- AlIn3P2Sb2 (Pm): HSE12s volume 28.3 Å³/atom
- Ga2TiIn (P4/mmm): PET-MAD-S 1.6 (machine-learned potential) volume 17.4 Å³/atom
- SnCaO3 (Imma): DFT (LDA) volume 12.4 Å³/atom [experimental value: SnCaO3 (Pm-3m): volume = 10.97 Å³/atom (diffraction)]
- La2Rh3Ni (R-3m): MACE-MPA-0 (machine-learned potential) volume 18.5 Å³/atom